Computed values

When Ti2AlRh [P4/mmm] is calculated with HSE06, the average volume per atom is 15 Å^3/atom.
As measured, CoF3 (R-3c) has a volume of 12.09 Å³/atom (diffraction). We ran PBEsol on CoF3 [R-3c] (remark: doubtful) and found that its average volume per atom is 11 Å^3/atom.
When cesium rubidium iridium sulfide (Cs₂RbIr₃S₆) [No. 8] is calculated with r2SCAN, the average volume per atom is 22 Å^3/atom.
When gadolinium gallium oxide (Gd₃GaO) [No. 221] (-1.2% [001] uniaxial strain) is calculated with MACE-MPA-0 (machine-learned potential) (remark: not the ground state), the average volume per atom is 22 Å^3/atom.
We ran r2SCAN on Ti₃W₅ intermetallic [No. 119] and found that its average volume per atom is 16 Å^3/atom.
We ran HISS+SOC on MoNi₂ intermetallic [No. 63] and found that its average volume per atom is 12 Å^3/atom.
When Mg₂Si₂P₃Bi [No. 5] is calculated with MS1, the average volume per atom is 23 Å^3/atom.
When HfZrN [Pmn21] is calculated with HSE06, the average volume per atom is 16 Å^3/atom.